DFT results

Sn3SiS8, neutral S vacancy (site 3 of 3) in a sheet, 24-atom cell, from the pure elements by DFT (PBEsol) -> energy of formation 1.65 eV
cubic ZrN by DFT (r2SCAN) -> density of electronic states g(E) within roughly 0.2 eV on either side of the Fermi level 0.324 states/eV per atom, mean Fermi speed 10.46 10⁵ m/s
monoclinic Ir$_2$PdNiGe$_4$ in Pm, #6 by MACE-MPA-0 (machine-learned potential) -> Debye characteristic temperature from elastic data 299.9 K
cubic BAs in F$\bar{4}$3m, #216 by PBE+rVV10L -> theoretical minimum direct energy gap 3.243 eV; vs measured: smallest direct gap = 4.12 eV (zinc blende, 300 K, spectroscopic ellipsometry)
cotunnite-type CaH$_2$ in Pnma, #62, (010)-oriented surface, 3.5-Å-thick slab by SCAN -> conduction band minimum below the vacuum level 1.53 eV
Zn2SeTe in P3m1, (11-20) surface, 6.3 Å film by DFT-LDA -> theoretical band gap 2.05 eV; vs measured: bulk ZnSe0.5Te0.5 (alloy, F-43m): band gap = 2.3 eV
Ba3W2O9 in R-3c, Pb substituting for Ba, 1 in 6 by WC -> theoretical largest E$_g$ near the Fermi energy 3.394 eV, theoretical HOMO-LUMO gap 3.394 eV
monoclinic Hf$_2$ZrSSe$_5$ in Cm, #8 by rev-vdW-DF2 -> cell volume per atom 24.8 Å3/atom
trigonal SrZnAlSi$_2$ in P3m1, #156 by DFT (r2SCAN) -> density of electronic states g(E) within roughly 0.2 eV on either side of the Fermi level 0.355 states/eV per atom
orthorhombic ordered In$_{0.6}$Al$_{0.4}$As in Imm2, #44 by SevenNet-0 (machine-learned potential) -> Hill shear modulus 22.15 GPa, VRH Young's modulus 57.88 GPa, Voigt-Reuss-Hill Poisson ratio ν$_{VRH}$ 0.307, calculated Vickers hardness (empirical relation) 3.344 GPa, polycrystalline P-wave velocity 4.088 km/s, polycrystalline shear wave velocity 2.158 km/s
monoclinic IrCoGeSi in P2$_1$, #4 by DFT (PBEsol) -> B$_0$ 226 GPa
SbN, sheet by DFT (PBE) (remark: doubtful) -> unit-cell parameter b 4.149 Å